First-principles data

- B2 Gd1 Re1 (Pnma, #62): r2SCAN mean atomic volume 13 Å^3/atom
- Mg3 Po1 S2 (Cmc2_1, #36): r2SCAN mean atomic volume 27 Å^3/atom
- Li1 O4 Re1 (P6_3mc, #186): r2SCAN mean atomic volume 25 Å^3/atom; vs measured: Li1 O4 Re1 (P-1): volume 14.47 Å³/atom (diffraction)
- CoF3 (Pbam): r²SCAN+U mean atomic volume 13 Å^3/atom; vs measured: CoF3 (R-3c): volume 12.09 Å³/atom (diffraction)